Simulation summary

PSb₂Y₃ (I4/mmm)
functional: PET-OMAD-S (machine-learned potential)
cell volume per atom: 26 A^3/atom

FeZnZr₂ (P4/mmm)
functional: LAK
reflectance at 589 nm: 46.32 %
refractive index at 589 nm: 3.166
extinction coefficient k at 589 nm: 2.497
refractive index at 193 nm: 1.413
extinction coefficient k at 193 nm: 2.297

As₂GaH₂InRb₂ (P3m1), 3:3 superlattice
functional: MS0
remark: doubtful: it includes the strain energy of another functional's geometry
heat of formation: -0.4 eV per atom

fluorite-type platinum dialuminide (Fm3̄m)
functional: SevenNet-l3i5 (machine-learned potential)
heat of formation: -0.9 eV per atom
experiment: formation enthalpy -252 kJ/mol (quoted from the de Boer and Pretorius compilations)

Ag₃Cu₂Zr (Imm2)
functional: MACE-MPA-0 (machine-learned potential)
Hill shear modulus: 48.46 GPa
E_VRH: 127.4 GPa
ω_max(Γ) of the simulation cell: 276.5 cm^-1
νH: 0.315
aggregate compressional wave velocity VP: 4.451 km s⁻¹
transverse acoustic velocity vT in polycrystalline form: 2.313 km s⁻¹

SSeTa (R3m), 2:2 superlattice
functional: SCAN+rVV10
cell volume per atom: 21 A^3/atom

Sr3MgSe4 (P4/mmm)
functional: SCAN+rVV10
computed band-gap energy: 2.5 eV

Fe₄GeMn₂Si (P4/mmm), 1:1 superlattice
functional: TM
D(E) averaged from about 0.4 eV below to about 0.4 eV above EF: 0.679 states/eV per atom
spin polarization around the Fermi energy: -8.18 %
max. atomic spin moment ms: 2.471 Bohr magnetons

Al2Si2SbP (Pc), 2 + 2 superlattice
functional: hybrid DFT (HSE06)
cell volume per atom: 23 A^3/atom

Ag₄GaIn (Amm2), 1:1 superlattice
functional: DFT (PBEsol)
bulk modulus B0: 98 GPa

Hf₃Ir₂Ru₄Zr₃ (P4/mmm), 1:1 superlattice
functional: optB88-vdW
remark: doubtful: it includes the strain energy of another functional's geometry
heat of formation: -0.8 eV per atom

BaGa₃Si (I4mm)
functional: r²SCAN+D3(BJ)
D(E) averaged from about 0.4 eV below to about 0.4 eV above EF: 0.229 states/eV per atom

B₂GePTi₄ (P6̄m2)
functional: LAK
computed band-gap energy: 0.0 eV

AsBiLaPdRh (P4/nmm)
functional: DFT (r2SCAN)
heat of formation: -0.9 eV per atom

Fe₄KRbSe₄ (P4/mmm), 1:1 superlattice
functional: SOGGA
magnetization M: 1.2 μ_B/atom

S₄Se₃Sn₂TeZr₂ (P3m1), 4:4 superlattice
functional: r²SCAN+D3(BJ)
D(E) averaged from about 0.4 eV below to about 0.4 eV above EF: 0.167 states/eV per atom

GaGeSc₂Ti₂ (P4mm), 1:1 superlattice
functional: rSCAN
D(E) averaged from about 0.4 eV below to about 0.4 eV above EF: 0.660 states/eV per atom
spin polarization around the Fermi energy: -3.04 %
max. atomic spin moment ms: 0.769 Bohr magnetons

CrTi₂ (I4/mmm)
functional: TPSS
cell volume per atom: 15 A^3/atom

CePt₄ (I4/mmm)
functional: SevenNet-l3i5 (machine-learned potential)
bulk modulus B0: 168 GPa

CoGeIr (P4/nmm)
functional: DFT (r2SCAN)
remark: doubtful: the cells may be in different spin or electronic states, so their differences needn't come from the stated change
D(E) averaged from about 0.4 eV below to about 0.4 eV above EF: 0.622 states/eV per atom

CsO₂Sc (R3̄m)
functional: DFT (r2SCAN)
cell volume per atom: 16 A^3/atom

AgO₂P (Pm)
functional: HSE06+D3
average distance from Ag to its 2 nearest neighbors: 2.231 Å

PbSe₂Zn, two-dimensional crystal, 180°-twisted bilayer, Se-on-Se stacking
functional: rev-vdW-DF2
remark: doubtful
work function φ: 2.9 eV

MoWCr10 (Pmma), 2 + 2 superlattice
functional: DFT (PBEsol)
heat of formation: 0.1 eV per atom